DFT results

With PBEsol, we obtain for mercuric oxide [Pm-3m, no. 221] (lattice fixed to that of CdO) a calculated band gap of 0.0 eV. As measured, unstrained HgO (Pnma) has a band gap of 2.2 eV (at an unstated temperature).